As measured, GeBi2Te4 (R-3m) has a band gap of 0.2 eV. According to DFT (LDA), GeBi2Te4 (R-3m) has a calculated direct band gap of 0.416 eV.
According to PET-MAD-S 1.6+D3(BJ) (machine-learned potential), Al2Se2ClBr (Pmm2) ((001) biaxial strain, ε∥ = +2.4%, ε⊥ = 0) has a strain energy per atom of 11.26 meV per atom and an average in-plane stress (tensile positive) of 3.179 GPa.
According to DFT-PBE, Ga3AsSb2 (Imm2) (uniaxially strained by -2.4% along [100]) has a lowest optical phonon frequency at Γ (imaginary shown as negative) of 53.51 cm^-1.
At the PBE+U level, TiSiO4 (R3m) (remark: doubtful) shows an electron effective mass of 3.62 m0.
According to PBE+U, PbMn2O4 (Ama2) has a volume of 16.4 Å³ per atom.
According to DFT-r2SCAN, PbHgO3 (R32) (remark: doubtful) has a DOS within ~0.2 eV of EF of 0.092 states/eV per atom.
According to DFT-PBE, matlockite-type PbFI (remark: without LO-TO splitting) has a maximum zone-center phonon frequency (no LO-TO splitting) of 269 cm^-1.
According to DFT-r2SCAN, BSCCO-2212 (Cu2CaSr2Bi2O8) (I4/mmm) (P = 4.5 GPa) (remark: doubtful) has a DOS within ~0.4 eV of EF of 0.155 states/eV per atom.
In experiments on GaN (P63mc), the electronic permittivity is 5.5. At the DFT-PBE level, rock-salt GaN (Fm-3m) shows a ⟨ε∞⟩ of 8.668.
According to WC, MoVGeSi3 (Amm2) has a volume of 13.5 Å³ per atom.
As measured, unstrained GaAs (sphalerite, F-43m) has a band gap of 1.42 eV (298 K). At the rVV10 level, GaAs (P63mc) (on the lattice of GaP) shows a calculated direct band gap of 0.856 eV.
According to DFT-PBEsol, TiZrPb2O6 (P4mm) has an electron effective mass of 0.90 m0.
According to DFT-PBEsol, Co4Cu (Cm) has a total magnetic moment per atom of 1.25 μB per atom.
At the DFT-PBEsol level, Sn4Ni3Co3S4 (Cm) (-1.6% isotropic strain within the (001) plane) shows a DOS within ~0.4 eV of EF of 0.613 states/eV per atom, a strain energy per atom of 4.581 meV per atom and an average in-plane stress (tensile positive) of -3.116 GPa.
At the DFT (LDA) level, Cu3Ni (R-3m) (-2% isotropic strain within the (0001) plane) shows a DOS within ~0.2 eV of EF of 0.465 states/eV per atom, a mean magnitude of the group velocity on the Fermi surface of 5.882 10⁵ m/s, a strain energy per atom of 12.08 meV per atom and an average in-plane stress (tensile positive) of -9.695 GPa.
At the rev-vdW-DF2 level, ZrTe2 (P-3m1) (+3% biaxial strain in the (0001) plane, other dimensions held) shows a DOS within ~0.2 eV of EF of 0.290 states/eV per atom and a mean magnitude of the group velocity on the Fermi surface of 4.375 10⁵ m/s.
According to DFT (LDA), PdPt3Ge2Si2 (Pm) (P = 8 GPa) has a DOS within ~0.2 eV of EF of 0.232 states/eV per atom.
As measured, SnCaO3 (Pm-3m) has a volume of 10.97 Å³/atom (diffraction). According to DFT (LDA), cubic perovskite SnCaO3 (Pm-3m) has a volume of 12.8 Å³ per atom.
According to DFT-PBE, Fe12DyC6 (R-3m) has a unit cell dimension a of 9.137 angstrom and a cell length c of 7.416 angstrom.
According to DFT-PBEsol, InGaAl2P4 (P3m1) (P3m1 order with 10% unlike pairs) has an energy per atom referenced to the P3m1-ordered phase with 40% unlike pairs of -0.620 meV per atom.
In the lab, Mn3TeO6 (R-3) shows a = 8.852, c = 10.65 Å (5 K, neutron powder diffraction) and a density of 5.31 g/cm³ (Mg3TeO6 type, X-ray density). At the DFT-r2SCAN level, Mn3TeO6 (R-3) (remark: not the ground state) shows a unit cell dimension a of 8.864 angstrom, a cell length c of 10.67 angstrom, a calculated density of 5.332 g/cm3, an average nearest-neighbor distance of 1.983 angstrom, a distance from manganese to the closest atom in its first coordination shell of 2.099 angstrom and a maximum distance from Mn to its first-shell neighbors of 2.380 angstrom.
At the PET-OMat-S (machine-learned potential) level, PdCoNi6 (R-3m) shows an elastic stiffness c11 of 311.5 GPa, an elastic stiffness c12 of 152.0 GPa, an elastic stiffness c13 of 106.9 GPa, an elastic stiffness c33 of 351.8 GPa and an elastic stiffness c44 of 10.00 GPa.
At the PBE+D3(BJ) level, Pb2KPCl2 (P-6m2) (remark: without LO-TO splitting) shows a maximum zone-center phonon frequency (no LO-TO splitting) of 239 cm^-1.
Experiment gives unstrained InAs (F-43m) a shear modulus of 28 GPa and a Young's modulus of 76 GPa (polycrystal). According to DFT-PBE, InAs (P63mc) (on the lattice of InSb) (remark: doubtful) has a Voigt–Reuss–Hill shear modulus of 18.70 GPa, a modulus of elasticity (Hill average) of 39.55 GPa, an elastic stiffness c11 of 41.52 GPa, an elastic stiffness c12 of 4.32 GPa, an elastic stiffness c13 of -0.62 GPa and an elastic stiffness c33 of 44.85 GPa.